Q: What does r2SCAN+rVV10 give for PbBrCl in Pnma, orthorhombic?
A: The cell volume per atom is 27.1 Å^3/atom.

Q: What does r2SCAN+rVV10 give for UO<sub>2</sub>Br in Cmcm, orthorhombic?
A: The cell volume per atom is 20.7 Å^3/atom.
When it is measured, the volume is 20.63 Å³/atom (diffraction).

Q: What does r2SCAN+rVV10 give for Bi<sub>2</sub>Sn<sub>2</sub>Te<sub>5</sub> in P-3m1, trigonal?
A: The cell volume per atom is 33.5 Å^3/atom.

Q: What does r2SCAN meta-GGA give for rock salt AgBr?
A: The cell volume per atom is 24.2 Å^3/atom.
In the lab, it shows a volume of 24.04 Å³/atom (diffraction).

Q: What does r2SCAN meta-GGA give for NaSr<sub>3</sub>NbO<sub>6</sub> in R-3c, rhombohedral?
A: The cell volume per atom is 14.5 Å^3/atom.

Q: What does r2SCAN meta-GGA give for KLiZnO<sub>2</sub> in C2/m, monoclinic?
A: The cell volume per atom is 12.7 Å^3/atom.

Task: estimate the r2SCAN+rVV10 result for Ag<sub>2</sub>ZnSnTe<sub>4</sub> in I-4, tetragonal.
Answer: cell volume per atom 31.6 Å^3/atom

Task: estimate the r2SCAN meta-GGA result for SrPd<sub>4</sub>F<sub>12</sub> in Im-3, cubic.
Answer: cell volume per atom 15.5 Å^3/atom